compound  space group  case  experiment  method  remark  result
KTlS  P3m1, trigonal  -  -  r2SCAN  -  volume per atom 32.0 Å³ per atom
NaYIn2Br6  R3  -  -  HSE06  -  volume per atom 35.6 Å³ per atom
SrCaPd₂Ga₂  P-3m1, trigonal  cell parameters taken from SrCaAu₂Ga₂  -  HSE06  without LO-TO splitting  highest phonon wavenumber at q = 0 (without LO–TO splitting) 202 1/cm
Pb3ZnS4  Amm2  -  -  MACE-MPA-0 (machine-learned potential)  -  softest optical mode frequency at q = 0 (negative if unstable) -93.60 1/cm
LiIrSe₂  P-3m1, trigonal  -  -  PET-OMat-S (machine-learned potential)  -  volume per atom 18.4 Å³ per atom
CoPt₂Cu  Pmmm, orthorhombic  -  -  EAM (force field)  -  volume per atom 12.8 Å³ per atom
Mg4ZnS2SeTe2  Cm  -  -  r2SCAN  -  average high-frequency dielectric constant 4.848; orientationally averaged refractive index in the long-wavelength limit 2.202
ZrTiV₂S₈  C2/m, monoclinic  -  -  HSE06+D3(BJ)  doubtful: the cell and its end members may not have kept one structure  formation energy referenced to the P2/m phases of TiVS₄ and ZrVS₄ 8.005 meV atom⁻¹
Sn₆S₂Se₃Te  P2/m, monoclinic  -  -  r2SCAN+rVV10  -  volume per atom 26.6 Å³ per atom
LiCu₂PSe₄  I-42m, tetragonal  -  -  PET-MAD-S 1.6+D3(BJ) (machine-learned potential)  -  c44 31.44 GPa; ν_H 0.326; aggregate compressional wave velocity V_P 4.197 km s⁻¹; polycrystalline shear wave velocity 2.131 km s⁻¹; Θ_D (elastic) 258.4 K
TiAl (titanium monoaluminide)  Pnma, orthorhombic  -  TiAl (P4/mmm): shear modulus 58.5 GPa (single crystal, relaxed, resolved on {111}<11-2> slip system, from measured elastic constants), Young's modulus 176 GPa; TiAl (γ, P4/mmm): Poisson's ratio 0.238  r2SCAN  -  density of states within about 0.2 eV of the Fermi energy 0.560 states/eV per atom; Hill-averaged shear modulus G_H 73.88 GPa; polycrystalline Young's modulus (Hill) 184.7 GPa; energy relative to the P4/mmm phase 24.47 meV atom⁻¹; ν_H 0.250; aggregate compressional wave velocity V_P 7.566 km s⁻¹
Pd2PtIn3  P-3m1  -  -  LDA  -  volume per atom 16.8 Å³ per atom
Na₆Al₂As₃P  Cm, monoclinic  -  -  PET-OMat-S (machine-learned potential)  -  volume per atom 24.4 Å³ per atom
MnP-type vanadium(II) sulfide  -  under biaxial strain of -0.5% in the (001) plane  unstrained VS (Pnma): volume 14.11 Å³/atom (diffraction)  HSE06  -  volume per atom 13.2 Å³ per atom
w-aluminium nitride  -  uniaxial [0001] strain of +2%  unstrained AlN (P63mc): volume 10.43 Å³/atom (diffraction)  r2SCAN  -  volume per atom 10.5 Å³ per atom
ordered Mg₀.₈Zn₀.₂O  I4/mmm, tetragonal  at a pressure of 3 GPa  -  DD-r2SCANH  -  calculated direct gap E_g,dir 7.233 eV
BaVSbO6  P312  -  -  PET-OMAD-S (machine-learned potential)  -  softest optical mode frequency at q = 0 (negative if unstable) 63.14 1/cm
Be₃HgTe₄  P-43m, cubic  under biaxial strain of +1.5% in the (110) plane  -  r2SCAN  doubtful  static dielectric constant κ 11.1
Heusler MnCo₂Si  -  under biaxial strain of +4.5% in the (110) plane  unstrained MnCo2Si (Fm-3m): volume 11.09 Å³/atom (diffraction)  BLYP  -  volume per atom 12.3 Å³ per atom
Sc₆P₃TeSe₂  C2/m, monoclinic  -  -  r2SCAN+D3(BJ)  -  formation energy -1.80 eV atom⁻¹
Sn₂GeSi₉  P3m1, trigonal  -  -  r2SCAN+rVV10  -  density of states within about 0.4 eV of the Fermi energy 0.101 states/eV per atom
K₂Mg₂PSb  P4mm, tetragonal  -  -  PBEsol  -  Hill-averaged shear modulus G_H 18.05 GPa; polycrystalline Young's modulus (Hill) 44.30 GPa; c11 65.06 GPa; c12 7.93 GPa; c13 15.14 GPa
La₂AsS  P4/mmm, tetragonal  -  -  LDA  -  formation energy -1.96 eV atom⁻¹
Fr₂K₆Te₃Se  Fmm2, orthorhombic  cell parameters taken from Fr₂Rb₆Te₃Se  -  DD-RSH-CAM  -  calculated band-gap energy 3.34 eV
AlIn3Si2S2  C2  -  -  DSH  -  calculated band-gap energy 1.65 eV
Na₂SrCdCl₆  Fm-3m, cubic  -  -  PBEsol  without LO-TO splitting  highest phonon wavenumber at q = 0 (without LO–TO splitting) 300 1/cm
Sr₂CuPdCl₈  Fmmm, orthorhombic  -  -  r2SCAN  not the ground state  average electron effective mass 1.10 m_0
Cd₂HgZn₃Te₆  P3m1, trigonal  -  -  vdW-DF-C09  -  formation energy -0.20 eV atom⁻¹
Hf₂PdSb₃  P-4m2, tetragonal  -  -  r2SCAN  -  volume per atom 22.1 Å³ per atom
ZnHg₅Te₆  I222, orthorhombic  -  -  PBEsol+D3(BJ)  -  calculated band-gap energy 0.00 eV
K2Pd2PtTe4  C2/m  -  -  r2SCAN  -  average electron effective mass 0.48 m_0
Mg₂Si₃  Pnnm, orthorhombic  -  -  PET-OMat-S (machine-learned potential)  -  formation energy 0.24 eV atom⁻¹